Computed values

At the r²SCAN level, RbTlMg2F6 [No. 225] shows a magnetization M of 0.00 μB/atom.

Experimentally, K2VO2(PO4) (P21/c) has a volume of 16.20 Å³/atom (296 K, diffraction). According to GGA-PBEsol, K2VO2(PO4) [No. 9] has an average volume per atom of 16.7 Å³/atom.

According to r²SCAN+rVV10, Li4SiS4 [No. 62] has an average volume per atom of 17.9 Å³/atom.

According to VASP (PBEsol with hybrid band edges), a cubic GaN crystal with 10^16.5 magnesium atoms per cubic centimeter, grown at 1200 °C and anion share 1 in a hydrogen ambient of 10^0 bar and subsequently heat-treated at 900 °C (remark: hydrogen from H2 or its compound with the anion, whichever gives it the lower chemical potential) has a thermal ionisation energy of the acceptor of 0.127 eV.

According to our DFT code (PBE), Hf on nitride planes Al·Al·Al·Al·Al·Al·Al·Al·Al·Al·Al·Ga on GaN at +0% strain, In in channel plane 3 (remark: planes in order from the GaN) has a sheet electron density of 29.1 10¹²/cm², a mean height of the potential barrier of 1.72 eV, a smallest buckling of any nitride plane of 0.57 Å, a two-dimensional electron gas (2DEG) depth of 5.79 Å and a subband energy separation of 0.968 eV.

According to r²SCAN, YCuAs2 [No. 129] has a ρ_calc of 6.72 g/cm^3, an energy relative to competing phases of -23 meV/atom, an energy of cohesion of 4.37 eV/atom and a density of states at the Fermi level of 0.19 per eV per atom.

At the r²SCAN+rVV10 level, Hf2SnSb3 [No. 115] shows a computed bandgap of 0.00 eV.

At the r²SCAN level, Be4WO7 [No. 186] shows a heat of formation of -2.73 eV/atom.